{"compound": "GaAlAs2", "space_group": "P3m1, no. 156", "system": "under uniaxial strain of +3.6% in the [0001] direction", "method": "PET-OMAD-S (machine-learned potential)", "cell volume per atom [A^3/atom]": 23.4}
{"compound": "B2 NiZn", "method": "DFT-PBE", "cell volume per atom [A^3/atom]": 12.0, "experiment": "volume 12.30 Å³/atom (diffraction)"}
{"compound": "chalcopyrite CuGaTe2", "space_group": "I-42d", "method": "DFT-PBEsol", "cell volume per atom [A^3/atom]": 26.8}
{"compound": "YScGaN3", "space_group": "P3m1, no. 156", "system": "(0001) in-plane biaxial strain of -1.5%", "method": "PET-MAD-S 1.6 (machine-learned potential)", "cell volume per atom [A^3/atom]": 11.4}
{"compound": "SrZn2P2", "space_group": "P-3m1, no. 164", "method": "PET-OMat-S (machine-learned potential)", "cell volume per atom [A^3/atom]": 20.9}
{"compound": "GaAlSb2", "space_group": "P-4m2, no. 115", "system": "(001) in-plane biaxial strain of +2.25%", "method": "DFT-PBEsol", "cell volume per atom [A^3/atom]": 29.6}
{"compound": "GeSi3", "space_group": "P3m1, no. 156", "system": "(0001) in-plane biaxial strain of +1.6%", "method": "DFT-r2SCAN", "cell volume per atom [A^3/atom]": 21.3}
{"compound": "GaScIn2N4", "space_group": "I-4m2, no. 119", "method": "DFT-PBEsol", "cell volume per atom [A^3/atom]": 11.5}
{"compound": "sulvanite-type Cu3VSe4", "method": "DFT-PBEsol", "cell volume per atom [A^3/atom]": 21.1}
{"compound": "MoTaCN", "space_group": "P4/mmm", "method": "DFT-PBEsol", "cell volume per atom [A^3/atom]": 10.4}
{"compound": "NbMo", "space_group": "Pm-3m", "method": "DFT-PBE", "cell volume per atom [A^3/atom]": 17.0}
{"compound": "CaZn2P2", "space_group": "P-3m1, no. 164", "system": "under uniaxial strain of -2% in the [0001] direction", "method": "DFT-PBEsol", "cell volume per atom [A^3/atom]": 18.3, "experiment": "unstrained CaZn2P2 (P-3m1): volume 19.31 Å³/atom (diffraction)"}